Calculated properties

Within r2SCAN+U, melilite-type Ba2FeGe2O7 (remark: without LO-TO splitting) is found to have a highest zone-center phonon frequency of 836 cm⁻¹.
Within DFT-r2SCAN, trigonal Pd2In3 intermetallic [P-3m1] (remark: without LO-TO splitting) is found to have a highest zone-center phonon frequency of 180 cm⁻¹.
monoclinic La2YScO6 (lanthanum yttrium scandium oxide) [P21/c] was studied in DFT-r2SCAN (remark: without LO-TO splitting), where its highest zone-center phonon frequency equals 634 cm⁻¹.
Within r2SCAN+U, ZnCoFe4O8 [F-43m] (remark: without LO-TO splitting) is found to have a highest zone-center phonon frequency of 663 cm⁻¹. As measured, ZnCoFe4O8 (alloy, Fd-3m) has a highest zone-centre phonon of 683 cm⁻¹ (nanostructure, Raman).
Within DFT-r2SCAN, Zr2Ru3Sb2 [R3m] (remark: without LO-TO splitting) is found to have a highest zone-center phonon frequency of 222 cm⁻¹.
Within PBEsol+U, tetragonal MgV2O4 (magnesium vanadium oxide) [I41/a] (remark: without LO-TO splitting) is found to have a highest zone-center phonon frequency of 659 cm⁻¹.
Within DFT-r2SCAN, tetragonal Zr2TiNi4Sb4 (zirconium titanium nickel antimonide) [I-42m] (remark: without LO-TO splitting) is found to have a highest zone-center phonon frequency of 256 cm⁻¹.
hexagonal EuYbSi4N7 [P63mc] was studied in PBEsol+U (remark: has imaginary modes; without LO-TO splitting), where its highest zone-center phonon frequency equals 1029 cm⁻¹.
Within DFT-r2SCAN, Ba2Y2CuPtO8 [Pnma] (remark: without LO-TO splitting) is found to have a highest zone-center phonon frequency of 680 cm⁻¹.
CoIn(BO3)2 [R-3] was studied in r2SCAN+U (remark: without LO-TO splitting), where its highest zone-center phonon frequency equals 1266 cm⁻¹.
Within DFT-r2SCAN, CaMgO2 [Pmmn] (remark: without LO-TO splitting) is found to have a highest zone-center phonon frequency of 546 cm⁻¹.
Within r2SCAN+rVV10, triclinic CuSn(NH3)2(OH)6 [P-1] (remark: without LO-TO splitting) is found to have a highest zone-center phonon frequency of 3536 cm⁻¹.